Simulation summary

When V<sub>3</sub>Mo<sub>4</sub> [No. 139] is calculated with PET-OMAD-S (machine-learned potential) (remark: without LO-TO splitting), the highest Γ-point phonon frequency is 292 cm⁻¹.
When Cu<sub>2</sub>CdO<sub>4</sub> [No. 88] ((001) plane strained biaxially by +3%) is calculated with r²SCAN (remark: doubtful: two programs disagree under PBEsol), the calculated band gap is 0.5 eV.
We ran PBEsol on CdHgOTe [No. 81] (under biaxial strain of +1.5% in the (001) plane, other dimensions fixed) and found that its total energy per atom referenced to zero strain is 3.927 meV/atom and its ⟨σ<sub>∥</sub>⟩ (tension positive) is 1.813 GPa.
When ScAgSe<sub>2</sub> [No. 164] is calculated with HSE06, the calculated E<sub>g</sub> (direct) is 2.275 eV and the direction-averaged hole mass m<sub>h</sub> (harmonic mean) is 0.292 m_e.
When Ru<sub>9</sub>Al [No. 187] is calculated with rSCAN, the electronic DOS in a window of about ±0.2 eV centered on the Fermi energy is 0.777 states/eV per atom.
We ran HSE06 on K2NiF4-type calcium orthosilicate [No. 139] (at 4 GPa) and found that its calculated band gap is 6.1 eV.
We ran r²SCAN on rubidium niobate [No. 160] and found that its volume is 14 Å3/atom. When RbNbO3 (P-1) is measured, the volume is 17.27 Å³/atom (diffraction).
When Li<sub>2</sub>Ta<sub>2</sub>Se<sub>3</sub>S [No. 156] is calculated with LDA, the calculated band gap is 0.6 eV.
When 4H-stannic sulfide (-1% uniaxial strain parallel to [11-20]) is calculated with r²SCAN, the median of the energy distribution of optical transitions is 6.003 eV.
When HfMoS<sub>3</sub>Te [No. 156] is calculated with MS-PBEl, the calculated band gap is 0.0 eV.
When Hg<sub>3</sub>AlSn<sub>4</sub> [No. 65] is calculated with r²SCAN (remark: doubtful: it relaxed to a cell whose proportions differ from the given one's by over 8%), the calculated band gap is 0.0 eV.
We ran LDA on K<sub>2</sub>PbF<sub>2</sub>I<sub>4</sub> [No. 139] and found that its direction-averaged hole mass m<sub>h</sub> (harmonic mean) is 0.807 m_e.
We ran rev-vdW-DF2 on CuIrBr<sub>6</sub> [No. 12] and found that its mean first-shell distance at the Br site is 2.466 Å.
When HfTe [P63/mmc] is calculated with RPA@PBEsol (remark: doubtful: it includes the strain energy of another functional's geometry), the enthalpy of formation is -0.6 eV atom⁻¹.
When C38H52N2S2 [P-1] is calculated with r2SCAN+D3(BJ) (remark: doubtful: the cell isn't fully relaxed), the enthalpy of formation is -0.1 eV atom⁻¹.
We ran EV93 on CuNbO3 [R-3] and found that its calculated band gap is 1.2 eV. Experiment gives CuNbO3 (C2/m) a band gap of 2.0 eV.